Calculated properties

With PBEsol, we obtain for cadmium sulfide (CdS) (No. 186) (at 1.5 GPa) a theoretical minimum direct energy gap of 1.067 eV. As measured, CdS (sphalerite, F-43m) at ambient pressure has a band gap of 2.42 eV (298 K). Calculations on SrBiBS4 (No. 12) (-1.2% biaxial strain in the (100) plane) with MS1 yield a theoretical minimum direct energy gap of 2.168 eV. With HSE06, we obtain for MgCd3Te4 (No. 160) a theoretical minimum direct energy gap of 1.825 eV. Calculations on InGa3As4 (No. 25) (-1% biaxial strain in the (010) plane) with PBEsol (remark: doubtful: the gap is so narrow that the bands may be crossed or inverted) yield a theoretical minimum direct energy gap of 0.109 eV. Experiment gives In0.25Ga0.75As (alloy, F-43m) a band gap of 1.18 eV (film, strained on GaAs, optical measurement). With HSE06, we obtain for Ba2NCl (No. 166) a theoretical minimum direct energy gap of 1.964 eV. With HISS, we obtain for MgAl2O4 (Cmcm) a theoretical minimum direct energy gap of 8.491 eV. With r2SCAN+D3(BJ), we obtain for strontium indate (SrIn2O4) (No. 62) (-1.6% biaxial strain in the (001) plane) a theoretical minimum direct energy gap of 2.752 eV. When unstrained SrIn2O4 (tunnel structure, Pnma) is measured, the band gap is 3.6 eV. With HSE06, we obtain for Rb2CdF4 (No. 139) (-0.8% biaxial strain in the (001) plane) a theoretical minimum direct energy gap of 7.045 eV. With HSE06, we obtain for CdAl4P4Te (No. 160) a theoretical minimum direct energy gap of 1.635 eV. With HSE06, we obtain for Mg2CdZn2O5 (R-3m) (+1.5% uniaxial strain along [1-100]) a theoretical minimum direct energy gap of 3.121 eV. With HSE06, we obtain for YCd2SbO6 (No. 146) (+0.75% shear strain between [0001] and [11-20]) a theoretical minimum direct energy gap of 3.535 eV, an energy difference ΔE with respect to the unstrained lattice of 0.174 meV per atom and a shear stress σs of 0.567 GPa. Calculations on calcium pyrovanadate (Ca2V2O7) (No. 2) with LDA yield a theoretical minimum direct energy gap of 2.864 eV. Measurements on it find a band gap of 2.67 eV (powder, UV-visible absorption edge). Calculations on Mg4SSe3 (No. 121) with DD-r2SCANH yield a theoretical minimum direct energy gap of 4.741 eV. Calculations on Sc3LuO6 (No. 156) with vdW-DF2 yield a theoretical minimum direct energy gap of 3.913 eV. Calculations on magnesium tantalate (MgTa2O6) (No. 44) with PBE0 yield a theoretical minimum direct energy gap of 5.392 eV. As measured, MgTa2O6 (P42/mnm) has an optical gap of 4.28 eV (at an unstated temperature, from the absorption edge in transmission, on a single crystal). Calculations on BaSrS2O8 (No. 148) (at 10 GPa) with PBEsol0+SOC yield a theoretical minimum direct energy gap of 9.378 eV.